DFT results

CaSnI4 (space group C2/m, No. 12) by DD-RSH-CAM → computed band gap 3.29 eV
BP (space group P63/mmc, No. 194), ε_biax = -0.75% in the (0001) plane by DFT-HSE06 → computed band gap 1.14 eV [measured: unstrained BP (F-43m): band gap = 2.0 eV (298 K)]
ScBiS (space group P4/nmm, No. 129) by DFT (LDA) → computed band gap 0.00 eV
WMoCo8Al2 (space group P3m1, No. 156) by PBEsol+SOC → computed band gap 0.00 eV
CrCoTe (space group Cmcm, No. 63), at a pressure of 4 GPa by HSE06+D3(BJ) → computed band gap 0.00 eV
PtMn (space group P4/mmm), +3% biaxial strain in the (100) plane, other dimensions held by HSE03 → computed band gap 0.00 eV [measured: unstrained PtMn (P4/mmm): band gap = 0 eV (metallic, no gap)]
RbKAgP (space group P21/m, No. 11) by DFT-HSE06 → computed band gap 1.85 eV
CuMnGaS3 (space group P1, No. 1), ↑↑↓↓ spin order by TPSSh → computed band gap 1.35 eV